Calculated properties

Q: What does PET-OMAD-S (machine-learned potential) give for InIr2Ca2 [Immm, no. 71]?
A: The formation energy is -0.4 eV atom⁻¹.

Task: estimate the LDA result for AgCuSe [P63/mmc].
Answer: formation energy 0.1 eV atom⁻¹

Q: What does PBEsol give for SnSrNa2Se4 [I-42m, no. 121]?
A: The formation energy is -1.1 eV atom⁻¹.

Q: What does MACE-MPA-0 (machine-learned potential) give for CoNbHfSi2 [I-4m2, no. 119]?
A: The formation energy is -0.3 eV atom⁻¹.

Task: estimate the TM result for ZrSeTe [P1, no. 1] (remark: doubtful: it includes the strain energy of another functional's geometry).
Answer: formation energy -1.2 eV atom⁻¹

Q: What does PBEsol give for Co2MgO3 [Cmmm, no. 65]?
A: The formation energy is -1.2 eV atom⁻¹.

Task: estimate the r2SCAN result for Ni3Sb [I4/mmm].
Answer: formation energy -0.1 eV atom⁻¹
Measurements on Ni3Sb (δ, Pmmn) find a formation enthalpy of -75.3 kJ/mol, or -0.195 eV/atom.

Q: What does optB86b-vdW give for BeCuGaSe3 [Cc] (remark: doubtful: it includes the strain energy of another functional's geometry)?
A: The formation energy is -0.6 eV atom⁻¹.

Task: estimate the PBEsol+D3(BJ) result for MgCa2O3 [P-3m1, no. 164].
Answer: formation energy -3.2 eV atom⁻¹

Q: What does HSE06 give for scheelite-type WPbO4?
A: The formation energy is -1.9 eV atom⁻¹.
In experiments on WPbO4 (I41/a), the formation enthalpy is -1121 kJ/mol (298 K, Kubaschewski's thermochemical tables).

Task: estimate the r2SCAN+D4 result for C8H6O2 [P21/c].
Answer: formation energy -0.2 eV atom⁻¹

Q: What does PBEsol give for GaAl5PN2Sb3 [Cm, no. 8]?
A: The formation energy is -0.2 eV atom⁻¹.

Q: What does SevenNet-l3i5 (machine-learned potential) give for In2AuPdZr2Mg2 [P-4m2, no. 115]?
A: The formation energy is -0.4 eV atom⁻¹.

Task: estimate the PBEsol result for PtPdTi10 [C2/m, no. 12].
Answer: formation energy -0.3 eV atom⁻¹

Q: What does LDA give for Co6HfGe6 [P6/mmm, no. 191] (remark: doubtful: it includes the strain energy of another functional's geometry)?
A: The formation energy is -0.4 eV atom⁻¹.

Q: What does MS-B86bl give for Ca2SiS4 [P2_1/m, no. 11]?
A: The formation energy is -1.5 eV atom⁻¹.

Task: estimate the r2SCAN result for CdAu2GeSe2Te2 [Fmm2, no. 42].
Answer: formation energy -0.2 eV atom⁻¹

Task: estimate the r2SCAN result for NaLi2AgI4 [Aem2].
Answer: formation energy -1.2 eV atom⁻¹

Task: estimate the r2SCAN+rVV10 result for PtVSe4 [C2/m, no. 12].
Answer: formation energy -0.6 eV atom⁻¹

Task: estimate the TM result for Nb6ZrC2N5 [Imm2, no. 44].
Answer: formation energy -1.1 eV atom⁻¹

Task: estimate the LDA result for In4CuCo3 [P3m1, no. 156] (remark: doubtful: it includes the strain energy of another functional's geometry).
Answer: formation energy 0.4 eV atom⁻¹

Task: estimate the PET-OMat-S (machine-learned potential) result for Ir2Co5 [C2/m, no. 12].
Answer: formation energy 0.0 eV atom⁻¹

Task: estimate the PBEsol result for ZrFeRh4 [F-43m].
Answer: formation energy -0.2 eV atom⁻¹

Task: estimate the PBEsol result for Sn4AgAuPtCo [Cm, no. 8].
Answer: formation energy -0.2 eV atom⁻¹

Task: estimate the r2SCAN result for ordered RbSbTe0.5Se1.5 [P1, no. 1].
Answer: formation energy -0.8 eV atom⁻¹

Task: estimate the MS2 result for Al2AgCuS3Te [Cm, no. 8] (remark: doubtful: it includes the strain energy of another functional's geometry).
Answer: formation energy -0.7 eV atom⁻¹

Q: What does HSE06 give for LiSb3O8 [C2/m, no. 12] (remark: doubtful: it includes the strain energy of another functional's geometry)?
A: The formation energy is -1.3 eV atom⁻¹.

Task: estimate the LDA result for Sn3SeTe2 [I4/mmm, no. 139] (remark: doubtful: it includes the strain energy of another functional's geometry).
Answer: formation energy -0.3 eV atom⁻¹

Task: estimate the SevenNet-l3i5 (machine-learned potential) result for ZrWMn4 [F-43m].
Answer: formation energy -0.1 eV atom⁻¹

Q: What does HSE06 give for Fe2YGe2 [I4/mmm, no. 139]?
A: The formation energy is -0.5 eV atom⁻¹.

Task: estimate the RPA@r2SCAN result for MoV5Si2 [P-4m2, no. 115] (remark: doubtful: it includes the strain energy of another functional's geometry).
Answer: formation energy -0.4 eV atom⁻¹

Q: What does LDA give for NaHgPbSb [F-43m]?
A: The formation energy is -0.2 eV atom⁻¹.